Calculated properties

Ca(PF₆)F (#2) by r2SCAN -> average volume per atom 11.8 Å3/atom
Ni₃Si (#221) by r2SCAN -> average volume per atom 10.4 Å3/atom
ThSb (Pm-3m) by r2SCAN -> average volume per atom 29.1 Å3/atom [observed: ThSb (Fm-3m): volume 31.52 Å³/atom (diffraction)]
K4SnO4 (P-1) by r2SCAN -> average volume per atom 20.0 Å3/atom [observed: volume 19.83 Å³/atom (diffraction)]
Bi₂Pd₂Pt₇Te₆ (#8) by r²SCAN+rVV10 -> average volume per atom 22.6 Å3/atom
MoS3 (P21/m) by r²SCAN+rVV10 -> average volume per atom 20.6 Å3/atom
NaYO2 (C2/c) by r2SCAN -> average volume per atom 13.6 Å3/atom [observed: volume 13.62 Å³/atom (diffraction)]
Ho₃SnC (#221) by PBEsol -> average volume per atom 22.1 Å3/atom
Th₂S₃ (#62) by PBE -> average volume per atom 23.3 Å3/atom [observed: volume 23.61 Å³/atom (diffraction)]
kyanite (Al2SiO5) (P-1) by r2SCAN -> average volume per atom 9.2 Å3/atom [observed: volume 9.19 Å³/atom (diffraction)]
trigonal SrGe₂ by PBE -> average volume per atom 26.0 Å3/atom [observed: volume 25.11 Å³/atom (diffraction)]
Sc₅Sb₃ (#129) by PBEsol -> average volume per atom 22.9 Å3/atom
Be2SiO4 (R-3) by r2SCAN -> average volume per atom 8.8 Å3/atom [observed: volume 8.85 Å³/atom (diffraction)]
BaAuSi (P213) by PBEsol -> average volume per atom 25.6 Å3/atom
NaGa₄ (#139) by r2SCAN -> average volume per atom 19.6 Å3/atom [observed: volume 20.17 Å³/atom (diffraction)]
LaFe2P2 (I4/mmm) by r2SCAN -> average volume per atom 16.9 Å3/atom